First-principles data

[DFT-PBEsol] orthorhombic K₈Na₄P₂BiSb (Imm2): enthalpy of formation = -0.33 eV per atom
[DFT (r2SCAN)] orthorhombic Sr₂Au₂Al (Fdd2): cell volume per atom = 26.7 A^3/atom
[DFT-PBEsol] LaRhPdIn2 (P4/nmm): cell volume per atom = 21.9 A^3/atom
[DFT-PBEsol] orthorhombic Ba₂Cu₃O₅ (Immm): cell volume per atom = 13.5 A^3/atom
[rigid-ion Morse (force field)] TiSiO4 (P-421m): lowest ω_opt(Γ) (< 0 if imaginary) = 159.1 1/cm
[hybrid DFT (HSE06)] chalcopyrite CuAlS₂ (I4̄2d), Ge substituting for S, site fraction 1/16: theoretical largest eigenvalue gap in the neighborhood of the Fermi level = 1.453 eV, theoretical HOMO-LUMO gap = 0.000 eV, net magnetic moment of the simulation cell (spin only) = 0.000 Bohr magnetons, maximum spin magnetic moment on a single atom = 0.000 Bohr magnetons [experimental value: undoped CuAlS2 (I-42d): band gap = 3.46 eV]
[DFT (r2SCAN)] FrCuO2 (Cmcm) (remark: doubtful): electron band mass = 1.64 m_e
[DFT (r2SCAN)] tetragonal Mg₂Pd (I4/mcm): lattice parameter a = 6.318 Å, c-axis lattice parameter = 5.652 Å, D_calc = 4.564 g cm⁻³, average distance from each atom to its closest neighbor = 2.720 Å, minimum atomic pair distance r_min = 2.720 Å
[HSE03] trigonal Pt₂NiCuAl₆ (P3m1), neutral missing Al atom (next to 3 Cu and 3 Pt), 30 atoms/cell: mean density of states in a window of roughly ±0.4 eV centred on E_F = 0.206 states/eV per atom
[DFT-PBEsol] Al5PAsSb3 (R3m), neutral Al vacancy (next to 4 Sb), 40-atom cell, from the pure elements (remark: doubtful): ΔE_f = 1.92 eV
[PBEsol+U] monoclinic NbVO₅ (P2₁/m), (010) surface, 3.7 Å thick film: EA = 4.30 eV
[DFT-PBEsol] orthorhombic PtSi₂ (Pnnm): cell volume per atom = 15.8 A^3/atom